Computed values

SrMg₂AsSb in P3m1 / LMBJ / calculated bandgap energy: 1.45 eV
Sr₂ZrTiO₆ in C2/m, ε_biax = +0.8% in the (001) plane / DFT-HSE06 / calculated direct gap Eg,dir: 4.180 eV
Ga₅P₂Sb₃ in Imm2 / DFT-PBEsol / lowest zone-center optical phonon frequency (negative if imaginary): 48.06 cm⁻¹ / average κL at 300 K: 15.83 W/(m·K) / κl,avg (300 K, no isotope scattering): 16.18 W/(m·K)
GaAl₂N₃ in Immm, ε_biax = -1.5% in the (010) plane / evGW0@r2SCAN / calculated direct gap Eg,dir: 5.067 eV; vs measured: GaAl2N3 (alloy, P63mc): band gap = 4.87 eV (film, optical transmittance and reflectance)
BeZnTe₂ in P4̄m2 / DFT-r2SCAN / phonon thermal conductivity along the c-axis at 300 K: 17.44 W/(m·K)
HfGeO₄ (hafnium germanate) in Pmn2₁ / DFT-r2SCAN / calculated direct gap Eg,dir: 2.818 eV
LaYS3 in Cmcm / DFT-r2SCAN / lowest zone-center optical phonon frequency (negative if imaginary): 68.87 cm⁻¹ / relative permittivity εr (electronic contribution, averaged over directions): 6.439 / n∞ (orientational average): 2.538
Hf₅TiS₆ in P6̄2m / r2SCAN+SOC / cell volume per atom: 16.8 Å^3/atom
SrAg₂Te₂ in P3̄m1 / DFT-HSE06 / calculated bandgap energy: 1.72 eV
NbZn2Al in P4/mmm / rMS-RPBEl / DOS near EF (about ±0.2 eV): 0.234 states/eV per atom / ⟨vF⟩: 6.754 10⁵ m/s
CsCl-type potassium hydride, ε_biax = +2.4% in the (001) plane / optPBE-vdW / lowest zone-center optical phonon frequency (negative if imaginary): 353.1 cm⁻¹
Al4AsS3 in I4/mmm / PET-OMAD-S (machine-learned potential) / bulk modulus: 81 GPa
Mg₂CdZn₃Te₆ in P3m1, (0001) biaxial strain, ε∥ = +2.4%, ε⊥ = 0 / DFT-PBEsol (remark: doubtful) / relative permittivity εr (electronic contribution, averaged over directions): 7.889 / n∞ (orientational average): 2.809
Ga₅PAsSb₃ in Imm2, 1 GPa / DFT-HSE06 / lattice parameter a: 4.165 Å / b-axis lattice constant: 4.166 Å / density: 5.349 g/cm^3 / average distance from each atom to its closest neighbor: 2.531 Å / average Ga-site bond length (4 nearest neighbors): 2.550 Å
Hf₄N₄At₃Br in Fmm2 / rVV10 / enthalpy of formation: -1.52 eV/atom
MgGeSb2 in I-42d / DFT-PBEsol / enthalpy of formation: -0.04 eV/atom
Ti₃O in R3̄c / GFN1-xTB (tight binding) / lowest zone-center optical phonon frequency (negative if imaginary): 114.4 cm⁻¹
Sr₂CaO₂ClBr in I4mm / DFT-r2SCAN (remark: without LO-TO splitting) / highest Γ-point phonon frequency: 546 cm⁻¹
IrPtSn₄ in P4/mmm, ε_biax = +0.8% in the (001) plane / DFT-r2SCAN / lowest zone-center optical phonon frequency (negative if imaginary): 84.43 cm⁻¹
ZrNb₄ in C2/m, constrained to the TiNb₄ lattice / DFT-PBEsol / DOS near EF (about ±0.2 eV): 1.535 states/eV per atom
Mg₂BrI₃ in Pm / r2SCAN+D3(BJ) / calculated direct gap Eg,dir: 4.255 eV
VWP₂ in P3̄m1 / DFT-HSE06 / cell volume per atom: 13.5 Å^3/atom
Al5AsSb4 in R3m / DFT-PBEsol / harmonic average of the effective mass of holes over crystal directions: 0.185 m₀ / isotropic shear modulus μ (Hill approximation): 30.29 GPa / isotropic Young's modulus in the Voigt–Reuss–Hill (VRH) scheme: 77.05 GPa / C11: 101.4 GPa / C12: 35.61 GPa
Mg₂ScCu in P4mm / PET-OMat-S (machine-learned potential) / enthalpy of formation: -0.11 eV/atom
SnGeO₂ in Pc / DFT (LDA) / enthalpy of formation: -1.46 eV/atom
Ra2MgSeO6 in Fm-3m / PET-MAD-S 1.6 (machine-learned potential) / lowest zone-center optical phonon frequency (negative if imaginary): 112.0 cm⁻¹
ScAuO₂ in P6₃/mmc / DFT-HSE06 / calculated direct gap Eg,dir: 3.009 eV
RhCu₇ in P4/mmm / N12 / cell volume per atom: 11.9 Å^3/atom
CuAg in P-6m2 / SevenNet-0 (machine-learned potential) (remark: without LO-TO splitting) / highest Γ-point phonon frequency: 200 cm⁻¹
Nb₂ZnC in P6₃/mmc, (101̄0) biaxial strain, ε∥ = +2%, ε⊥ = 0 / DFT-r2SCAN (remark: without LO-TO splitting) / highest Γ-point phonon frequency: 637 cm⁻¹
Ca2RhPt3 in R-3m, +6.75% shear strain between [1-100] and [0001] / PET-OMat-S (machine-learned potential) (remark: without LO-TO splitting) / highest Γ-point phonon frequency: 240 cm⁻¹
Ga₂Ge₂O₇ in C2/m / DFT-PBEsol / enthalpy of formation: -1.75 eV/atom